Simulation summary

When MgBaSO in Cmcm is calculated with r2SCAN, the calculated bandgap energy is 3.02 eV. In experiments on AgCa (Cmcm), the volume is 27.05 Å³/atom (diffraction). We ran r2SCAN on AgCa in Cmcm and found that its cell volume per atom is 26.9 Å³ per atom. When Co2Ni3Ru3 in Immm is calculated with r2SCAN, the electronic DOS in a window of about ±0.4 eV centered on the Fermi energy is 1.158 states/eV per atom, the spin polarization near the Fermi level is -9.18 %, the highest Γ-point phonon frequency of the simulation cell is 254.9 cm^-1 and the largest single-site spin moment (m_max) is 1.948 Bohr magnetons. We ran PET-OMat-S (machine-learned potential) on WMgN2 in P63mc and found that its ΔEf is -0.63 eV per atom. We ran LDA on Au2RhSc in P4/mmm (under uniaxial strain of -1.5% in the [110] direction) and found that its electronic DOS in a window of about ±0.2 eV centered on the Fermi energy is 0.126 states/eV per atom, its strain energy per atom is 1.853 meV per atom and its stress along the uniaxial loading direction (positive for tension) is -3.019 GPa. When PtRh in P4/mmm is calculated with rVV10 (remark: doubtful), the mean Fermi velocity ⟨vF⟩ is 3.568 10⁵ m/s. When GaAlAsSb in P3m1 is calculated with PBEsol, the Debye temperature from elastic constants is 300.8 K. We ran DD-r2SCANH on InGa2AlP4 in P-42m (+1% biaxial strain in the (001) plane) and found that its calculated minimum direct energy gap is 2.119 eV. When Al3NiZnIrZr3 in P-6 is calculated with PET-OMat-S (machine-learned potential) (remark: doubtful: it relaxed to a cell whose proportions differ from the given one's by over 8%), the elastic tensor component C44 is 95.21 GPa, the Hill-averaged Poisson ratio is 0.324, the isotropic aggregate VP is 5.174 km/s, the vt (polycrystal) is 2.638 km/s and the Debye temperature from elastic constants is 341.5 K. We ran r2SCAN on InAuTe2 in P1 (-0.8% biaxial strain parallel to (001)) and found that its distance from indium to the furthest atom in its first coordination sphere is 2.916 Å and its lattice strain perpendicular to the (001) planes is 0.617 %. When MoIn4 in Im-3m is calculated with WC, the frequency of the lowest Γ-point optical mode (negative values denote imaginary frequencies) is 25.35 cm^-1. We ran WC on Pd3Pt in P-6m2 (constrained to the PtAu3 lattice) and found that its calculated bandgap energy is 0.00 eV.